{"formula": "Al2AsSb", "sg": "P-4m2", "case": "at the lattice parameters of Ga2AsSb", "xc": "PBE0", "calculated Eg [eV]": 1.97}
{"formula": "SrCaRh4Sn4", "sg": "Cmmm", "xc": "DFT (r2SCAN)", "electronic DOS in a window of about ±0.2 eV centered on the Fermi energy [states/eV per atom]": 0.370}
{"formula": "Ba2AuInO4", "sg": "P4/mmm", "xc": "MACE-MPA-0 (machine-learned potential)", "remark": "doubtful: the cell is unstable against strain in DFT", "elastic stiffness c11 [GPa]": 139.1, "elastic stiffness c12 [GPa]": 45.12, "elastic stiffness c13 [GPa]": 42.22, "elastic stiffness c33 [GPa]": 152.2, "elastic stiffness c44 [GPa]": -5.39}
{"formula": "Mg3CdZr4Zn4", "sg": "I4mm", "xc": "DFT-LDA", "calculated Eg [eV]": 0.00}
{"formula": "Ca4PBiBr2", "sg": "P2/m", "xc": "mBEEF", "atomic volume [A^3/atom]": 31.0}
{"formula": "cubic nitrogen dioxide", "sg": "Im-3", "xc": "rVV10", "atomic volume [A^3/atom]": 12.8, "measured": "volume = 12.94 Å³/atom (100 K, diffraction)"}
{"formula": "InB4Sb5", "sg": "Imm2", "xc": "SevenNet-0 (machine-learned potential)", "Debye temperature from elastic wave velocities [K]": 259.2}
{"formula": "Ti3PtB4", "sg": "Pmmm", "case": "on the lattice of V3PtB4", "xc": "vdW-DF-cx", "electronic DOS in a window of about ±0.2 eV centered on the Fermi energy [states/eV per atom]": 0.378}
{"formula": "cubic perovskite BaNbO3", "case": "15 GPa", "xc": "WC", "atomic volume [A^3/atom]": 12.7, "measured": "BaNbO3 (Pm-3m) at ambient pressure: volume = 13.18 Å³/atom (diffraction)"}
{"formula": "Bi4As2Se3S", "sg": "Cm", "xc": "SOGGA11", "atomic volume [A^3/atom]": 24.8}
{"formula": "TiRuSi", "sg": "Pnma", "xc": "DFT (r2SCAN)", "remark": "without LO-TO splitting", "ω_max(Γ) [cm^-1]": 439}
{"formula": "TiV2Si6", "sg": "C222", "xc": "BEEF-vdW", "heat of formation [eV atom⁻¹]": -0.49}
{"formula": "LiTlC", "sg": "F-43m", "xc": "RPA@r2SCAN", "heat of formation [eV atom⁻¹]": 0.73}
{"formula": "TiPdPtAu", "sg": "I-4m2", "xc": "DFT (PBEsol)", "K0 [GPa]": 218}
{"formula": "YSc2GaN4", "sg": "Cmmm", "case": "biaxial ε∥ = -0.8%, (001) plane", "xc": "DFT (PBEsol)", "atomic volume [A^3/atom]": 11.4}
{"formula": "Li2AgBiBr6", "sg": "R3", "case": "biaxial ε∥ = +3%, (0001) plane", "xc": "DFT (r2SCAN)", "lattice strain perpendicular to the (0001) planes [%]": -2.718}
{"formula": "Pb3Sn3Se2Te4", "sg": "C2/m", "xc": "r2SCAN0", "calculated minimum direct energy gap [eV]": 1.120}
{"formula": "Sc3As2S", "sg": "Immm", "case": "15 GPa", "xc": "DFT (r2SCAN)", "wavenumber of the lowest-lying optical phonon at the Brillouin zone centre (negative if imaginary) [cm^-1]": 121.5}
{"formula": "Y2CuZnAs2O2", "sg": "P-4m2", "case": "biaxial ε∥ = +1.6%, (110) plane", "xc": "DFT (r2SCAN)", "atomic volume [A^3/atom]": 17.2}
{"formula": "LiLa2AuO2Te2", "sg": "P-4m2", "xc": "DFT (PBEsol)", "calculated Eg [eV]": 1.29}
{"formula": "SrCu2Sn", "sg": "R-3m", "xc": "DFT-LDA", "electronic DOS in a window of about ±0.2 eV centered on the Fermi energy [states/eV per atom]": 0.303, "avg. Fermi velocity vF [10⁵ m/s]": 7.319}
{"formula": "greenockite (cadmium sulphide)", "case": "uniaxial strain ε = +1% along [0001]", "xc": "LC-ωPBE", "calculated Eg [eV]": 7.02, "measured": "unstrained CdS (wurtzite, P63mc): band gap = 2.5 eV (bulk)"}
{"formula": "SnZr3SeTe7", "sg": "Pm", "xc": "rVV10", "K0 [GPa]": 29}
{"formula": "Mn2CoGe", "sg": "F-43m", "case": "+1.5% uniaxial strain along [001], other dimensions held", "xc": "CHGNet 0.3.0 (machine-learned potential)", "wavenumber of the lowest-lying optical phonon at the Brillouin zone centre (negative if imaginary) [cm^-1]": -50.91}